Simulation summary

Q: What does r2SCAN meta-GGA give for Hf$_{6}$Si (space group #140) (spin-paired calculation)?
A: The mass per unit volume is 12.40 g/cm³, the E$_{coh}$ is 6.37 eV/atom and the electronic DOS g(E$_{F}$) is 0.79 per eV per atom.

Task: estimate the r2SCAN meta-GGA result for Ga$_{2}$HfO$_{5}$ (space group #10).
Answer: mass per unit volume 6.91 g/cm³, formation energy ΔE$_{cp}$ relative to the most competing phases 45 meV atom⁻¹ and E$_{coh}$ 5.97 eV/atom

Q: What does r2SCAN meta-GGA give for the (001) surface of K$_{3}$LiGe$_{4}$ (space group #62)?
A: The ionization potential (IP) is 2.31 eV.

Task: estimate the r2SCAN meta-GGA result for Sr3Co2Rh2 (space group Immm).
Answer: mass per unit volume 5.69 g/cm³, E$_{coh}$ 3.71 eV/atom and electronic DOS g(E$_{F}$) 0.432 per eV per atom

Task: estimate the PBEsol+DMFT at 600 K with a fixed double counting result for L12 NiPt$_{3}$.
Answer: DMFT magnetic-ion character of the band-edge states (lesser of the two edge values, 0 if there is no gap or a broad band defines it) 0.00 %

Task: estimate the r2SCAN meta-GGA result for Mn3C2N (space group P-6m2).
Answer: G-modulus 167 GPa and E 384 GPa

Q: What does r2SCAN+rVV10 give for Cu3Ge2Sb5 (space group P4/mmm)?
A: The total magnetic moment per atom is 0.00 Bohr magnetons per atom.

Q: What does r2SCAN meta-GGA give for Mn17Co10SnSi8 (space group I4/mmm)?
A: The total magnetic moment per atom is 0.81 Bohr magnetons per atom.

Q: What does r2SCAN meta-GGA give for BaGa$_{5}$Si$_{3}$ (space group #25)?
A: The mass per unit volume is 4.85 g/cm³, the formation energy ΔE$_{cp}$ relative to the most competing phases is 185 meV atom⁻¹, the E$_{coh}$ is 3.46 eV/atom and the electronic DOS g(E$_{F}$) is 0.15 per eV per atom.

Task: estimate the r2SCAN meta-GGA result for TaFe$_{2}$Rh (space group #156).
Answer: enthalpy of formation -0.15 eV/atom

Task: estimate the r2SCAN+U result for tetragonal LiMnO2 (space group I41/amd).
Answer: maximum local magnetic moment 3.30 μ_B, saturation magnetization 0.00 T and ferromagnetic stabilization energy relative to the lowest competing magnetic order -57 meV per magnetic atom
Experiment gives LiMnO2 (Pmmn) an ordered moment of 3.69 μB (for Mn, at 11 K, by neutron diffraction, on a powder).

Q: What does r2SCAN meta-GGA give for Ra$_{4}$Bi$_{2}$O$_{9}$ (space group #2)?
A: The enthalpy of formation is -2.05 eV/atom.

Task: estimate the the RPA on the bulk modulus (on r2SCAN's orbitals) result for Al$_{2}$W$_{3}$N$_{6}$ (space group #182).
Answer: B$_{RPA}$ 299 GPa

Q: What does r2SCAN+U+rVV10 give for Co2Sb2O5 (space group C2/m)?
A: The maximum local magnetic moment is 2.50 μ_B, the saturation magnetization is 0.00 T and the ferromagnetic stabilization energy relative to the lowest competing magnetic order is -25 meV per magnetic atom.

Q: What does r2SCAN meta-GGA give for Y2O2(CN2) (space group Immm)?
A: The total magnetic moment per atom is 0.00 Bohr magnetons per atom.

Task: estimate the r2SCAN meta-GGA result for Sc$_{4}$FeRh$_{3}$ (space group #229) (remark: the magnetic order is undecided).
Answer: total magnetic moment per atom 0.00 Bohr magnetons per atom

Q: What does GGA-PBEsol give for MnNi$_{4}$Al$_{6}$ (space group #71)?
A: The enthalpy of formation is -0.51 eV/atom.

Task: estimate the r2SCAN meta-GGA result for Hg$_{6}$Ti$_{2}$VS$_{6}$ (space group #148).
Answer: enthalpy of formation -0.80 eV/atom

Task: estimate the r2SCAN meta-GGA result for Zr$_{4}$TaWTc$_{4}$C$_{5}$ (space group #59).
Answer: G-modulus 157.4 GPa and E 395 GPa

Q: What does r2SCAN+U give for Cu10Fe2Sc11ZrO25N (space group Pm)?
A: The V/N is 12.6 Å³/atom.

Task: estimate the r2SCAN meta-GGA result for Co5AlSi2 (space group Pbam).
Answer: enthalpy of formation -0.30 eV/atom

Task: estimate the r2SCAN+rVV10 result for GeNbSbO$_{5}$ (space group #1).
Answer: V/N 13.1 Å³/atom

Q: What does r2SCAN meta-GGA give for NiNb$_{2}$N$_{3}$ (space group #189)?
A: The enthalpy of formation is -0.88 eV/atom.

Task: estimate the r2SCAN+rVV10 result for Zn$_{2}$SnSb$_{2}$Te (space group #160).
Answer: mass per unit volume 5.70 g/cm³ and electronic DOS g(E$_{F}$) 0.067 per eV per atom

Task: estimate the r2SCAN+DMFT at 600 K with a fixed double counting result for VPd6Sn (space group P4/mmm) (double counting: fixed, bands: r2scan, kelvin: 600).
Answer: DMFT magnetic-ion character of the band-edge states (lesser of the two edge values, 0 if there is no gap or a broad band defines it) 0.00 %

Task: estimate the r2SCAN meta-GGA result for Ti$_{2}$GaB$_{2}$ (space group #187).
Answer: G-modulus 138.8 GPa and E 327 GPa

Task: estimate the r2SCAN meta-GGA result for Zr$_{4}$W$_{3}$Re$_{9}$ (space group #221).
Answer: mass per unit volume 16.51 g/cm³, E$_{coh}$ 7.32 eV/atom and electronic DOS g(E$_{F}$) 0.439 per eV per atom

Task: estimate the r2SCAN meta-GGA result for the (100) surface of β-Ta$_{3}$Ge.
Answer: surface energy γ 2.64 J m-2

Q: What does r2SCAN meta-GGA give for Cs$_{2}$EuO$_{2}$ (space group #2)?
A: The mass per unit volume is 3.87 g/cm³, the formation energy ΔE$_{cp}$ relative to the most competing phases is 20 meV atom⁻¹, the E$_{coh}$ is 3.80 eV/atom and the electronic DOS g(E$_{F}$) is 0.77 per eV per atom.

Q: What does the RPA on the bulk modulus (on r2SCAN's orbitals) give for LiZnScN$_{2}$ (space group #156)?
A: The B$_{RPA}$ is 174 GPa.

Q: What does r2SCAN meta-GGA give for CsFeMoO$_{5}$ (space group #62)?
A: The total magnetic moment per atom is 0.00 Bohr magnetons per atom.

Task: estimate the r2SCAN meta-GGA result for the (112) surface of Mn3Pd (space group P-4m2).
Answer: work function 4.14 eV